DFT results

* MnTi3S6 in P-31c: r²SCAN formation enthalpy -1.51 eV atom⁻¹
* NaSbTe2 in No. 166: r2SCAN+rVV10 formation enthalpy -0.53 eV atom⁻¹
* MoMn3Ni12 in No. 123: r²SCAN formation enthalpy -0.15 eV atom⁻¹
* Cu2PuS3 in No. 11: r2SCAN+rVV10 formation enthalpy -0.96 eV atom⁻¹
* MgPd2Al5 in Immm: r²SCAN formation enthalpy -0.46 eV atom⁻¹
* La4Au2O9 in No. 60: r²SCAN formation enthalpy -2.63 eV atom⁻¹
* Nb3Al2 in P4/mbm: r²SCAN formation enthalpy -0.33 eV atom⁻¹
* Ba2Pd5Ge3 in No. 72: r²SCAN formation enthalpy -0.65 eV atom⁻¹
* CuAsS in R-3m: r2SCAN+rVV10 formation enthalpy -0.14 eV atom⁻¹ [expt.: CuAsS (Pnma): formation enthalpy = -64.11 kJ/mol (298 K, EMF with Cu+ solid electrolyte)]
* Ce6Ni6P17 in No. 217: r²SCAN formation enthalpy -0.99 eV atom⁻¹
* Ce2H2ICl3 in P3m1: r2SCAN+rVV10 formation enthalpy -1.91 eV atom⁻¹
* SrSn2 in No. 164: r²SCAN formation enthalpy -0.59 eV atom⁻¹